At the vdW-DF-cx level, MgIn2P2 (space group R-3m) shows an electronic DOS in a window of about ±0.2 eV centered on the Fermi energy of 0.077 states/eV per atom. At the vdW-DF-cx level, CuGeAsS (space group R3m, No. 160) shows an electronic DOS in a window of about ±0.2 eV centered on the Fermi energy of 0.080 states/eV per atom. According to SCAN, InAl3N3As (space group R3m) (+1.5% biaxial strain in the (0001) plane, other dimensions held) has an electronic DOS in a window of about ±0.2 eV centered on the Fermi energy of 0.097 states/eV per atom. According to HSE06, Fe3Ge (space group Pm-3m, No. 221) (+0.8% biaxial strain parallel to (001)) has an electronic DOS in a window of about ±0.2 eV centered on the Fermi energy of 0.325 states/eV per atom, a spin polarization P close to the Fermi level of -24.63 %, a largest local spin magnetic moment μ_spin of 3.026 Bohr magnetons, a strain energy of 0.525 meV per atom and a mean in-plane stress (negative in compression) of 0.949 GPa. As measured, unstrained Fe3Ge (Pm-3m) has an ordered moment of 2.2 μB (for Fe, magnetization and Mossbauer spectroscopy). According to PBEsol, LaRu2Si2N (space group I4/mmm) has an electronic DOS in a window of about ±0.2 eV centered on the Fermi energy of 0.294 states/eV per atom, an arithmetic mean of the Voigt and Reuss shear moduli of 63.73 GPa, an isotropic Young's modulus in the Voigt–Reuss–Hill (VRH) scheme of 171.3 GPa, an elastic constant C11 of 248.8 GPa, an elastic constant C12 of 128.4 GPa and an elastic constant C13 of 156.5 GPa. According to optB86b-vdW, PtNi (space group R-3m) has an electronic DOS in a window of about ±0.2 eV centered on the Fermi energy of 1.499 states/eV per atom, a mean carrier speed at the Fermi energy of 3.265 10⁵ m/s, a spin polarization P close to the Fermi level of -62.85 % and a largest local spin magnetic moment μ_spin of 0.756 Bohr magnetons. When Ni0.5Pt0.5 (alloy, Fm-3m) is measured, the ordered moment is 0.28 μB (for Ni, magnetic diffuse neutron scattering). According to PBEsol, tetragonal BaNi2As2 (space group I4/mmm, No. 139) has an electronic DOS in a window of about ±0.2 eV centered on the Fermi energy of 0.760 states/eV per atom, a Drude ħω_p (rms average over x, y and z) of 4.620 eV, an ab-plane unscreened plasma frequency of 5.124 eV, a Drude plasma frequency for light polarized along c of 3.395 eV, a directionally averaged resistivity–mean free path product of 11.07 10⁻¹⁶ Ω m² and a basal-plane ρλ of 8.828 10⁻¹⁶ Ω m². Measurements on BaNi2As2 (I4/mmm) find a plasma energy of 4.67 eV (single crystal, in the basal plane, 300 K, reflectance) and a plasma energy of 4.33 eV (roughly, in the basal plane, from the sum rule up to 7,500 cm⁻¹, at 300 K, by optical reflectance, on a single crystal). According to WC, WTaPd4 (space group P4/mmm) has an electronic DOS in a window of about ±0.2 eV centered on the Fermi energy of 0.728 states/eV per atom. According to LAK, WTi2VC4 (space group Pmm2, No. 25) (cell parameters taken from WMo2VC4) has an electronic DOS in a window of about ±0.2 eV centered on the Fermi energy of 0.772 states/eV per atom. According to r2SCAN+SOC, Pd2CuSn (space group I4/mmm, No. 139) (-4.5% biaxial strain parallel to (010)) has an electronic DOS in a window of about ±0.2 eV centered on the Fermi energy of 0.313 states/eV per atom, a mean carrier speed at the Fermi energy of 9.819 10⁵ m/s, a strain energy of 22.10 meV per atom and a mean in-plane stress (negative in compression) of -5.323 GPa. According to PBEsol+SOC, TaVMoIr (space group F-43m) has an electronic DOS in a window of about ±0.2 eV centered on the Fermi energy of 0.953 states/eV per atom. According to SOGGA, Ni2GaAl (space group Fm-3m, No. 225) has an electronic DOS in a window of about ±0.2 eV centered on the Fermi energy of 0.422 states/eV per atom and a mean carrier speed at the Fermi energy of 7.154 10⁵ m/s.